[SevenNet-0 (machine-learned potential)] Ta3Nb4 (space group R3m): lowest zone-center optical phonon frequency (negative if imaginary) = 64.71 cm-1
[PET-OMat-S (machine-learned potential)] Ni2CuPb (space group Pmmn): lowest zone-center optical phonon frequency (negative if imaginary) = 70.22 cm-1
[GFN1-xTB (tight binding)] SnSi5C2 (space group Pmm2), shear strain of +3.6% between the [010] and [100] directions (remark: doubtful: it relaxed to a cell whose proportions differ from the given one's by over 8%): calculated bandgap energy = 0.0 eV
[r²SCAN+rVV10] Ni2Se (space group Cmcm), -2% uniaxial strain parallel to [001]: unit-cell edge length a = 3.536 Å, cell parameter along the b axis = 14.63 Å, unit-cell edge length c = 3.510 Å, ρ = 7.185 g/cm³, average distance from each atom to its closest neighbor = 2.291 Å, d_min(Ni–first shell) = 2.286 Å
[DFT-PBEsol] Zr2Ti3Ge4 (space group P21/c), +0.8% (001) biaxial strain: calculated bandgap energy = 0.0 eV
[r²SCAN0] RbKCu4Cl4I2 (space group Pm), +1.5% (100) biaxial strain: calculated bandgap energy = 4.4 eV
[DFT (LDA)] BiF3 (space group Cmcm): volume = 13 Å³/atom; vs expt.: BiF3 (Fm-3m): volume = 12.09 Å³/atom (295 K, diffraction)
[DFT-HSE06] CdBH5 (space group C2/c), -0.5% (001) biaxial strain: electron effective mass m* = 0.60 m_e
[DFT-PBEsol] PtS2Cl6 (space group P-1), P = 2 GPa: calculated min. direct gap = 1.709 eV
[DFT-HSE06] SrCaRuH6 (space group F-43m): calculated bandgap energy = 3.8 eV
[DFT-HSE06] Ag3CuS2 (space group I41/a), -1.6% (001) biaxial strain: strong-absorption edge at α = 10 × 10⁴ cm⁻¹ = 2.620 eV, reflectance (589 nm) = 28.71 %, index of refraction at 589 nm = 3.300, index of refraction at 193 nm = 1.987, extinction coefficient at 193 nm = 1.677
[DFT-r2SCAN] Ba4CrCuF12 (space group C2/m): highest spin moment of any atom = 2.864 Bohr magnetons
[DFT-HSE06] CrCu7 (space group Fm-3m): second-order elastic constant C44 = 78.01 GPa, highest spin moment of any atom = 3.889 Bohr magnetons, polycrystalline Poisson's ratio ν (Hill average) = 0.317, polycrystalline longitudinal elastic wave velocity v_l = 4.700 km/s, transverse sound velocity v_t of the polycrystalline aggregate = 2.434 km/s, Debye temperature from elastic constants = 348.8 K
[DFT-r2SCAN] Rh2CoBi (space group I4/mmm): magnetic moment = 0.6 μB/atom
[HSEsol] La2NiSb (space group Pnma), under uniaxial strain of +2% in the [001] direction, other dimensions fixed: calculated bandgap energy = 0.0 eV
[DFT-r2SCAN] Sc5Ag4In (space group P4/mmm), +1.5% (001) biaxial strain: volume = 21 Å³/atom
[optB86b-vdW] C7H3IN4 (space group P21), P = 4.5 GPa: calculated min. direct gap = 2.079 eV
[DFT-HSE06] Rb4CuAu3O8 (space group Cm), P = 1 GPa: distance from rubidium to the furthest atom in its first coordination sphere = 3.074 Å, volumetric strain = -4.335 %
[DFT-HSE06] Ti3TaIn2C2 (space group P3m1): second-order elastic constant C33 = 285.7 GPa, second-order elastic constant C44 = 107.8 GPa, polycrystalline Poisson's ratio ν (Hill average) = 0.207, polycrystalline longitudinal elastic wave velocity v_l = 6.224 km/s, transverse sound velocity v_t of the polycrystalline aggregate = 3.785 km/s, Debye temperature from elastic constants = 505.7 K
[PBE+U] Gd15GaAl4 (space group R3): E_f = -0.1 eV per atom
[PET-MAD-S 1.6+D3(BJ) (machine-learned potential)] C6H4S4 (space group P21/c), P = 6 GPa (remark: without LO-TO splitting): top zone-centre optical mode = 3279 cm-1
[DFT (LDA)] NpB2C (space group R-3m): near-Fermi-level density of states (DOS, window half-width ≈ 0.4 eV) = 1.294 states/eV per atom, electron spin polarization in an energy window around E_F = 63.00 %, highest spin moment of any atom = 2.696 Bohr magnetons; vs expt.: ordered moment = 0.3 μB (for Np, 4 K, 237Np Mössbauer spectroscopy)
[OFR2] L12 Ni3Sn (space group Pm-3m), -0.5% (001) biaxial strain (remark: doubtful: the average over energy may be far from the value at the Fermi level itself, and can even change the other way): near-Fermi-level density of states (DOS, window half-width ≈ 0.2 eV) = 0.679 states/eV per atom
[DFT-r2SCAN] CoAsO4 (space group P2/m): electron effective mass m* = 1.07 m_e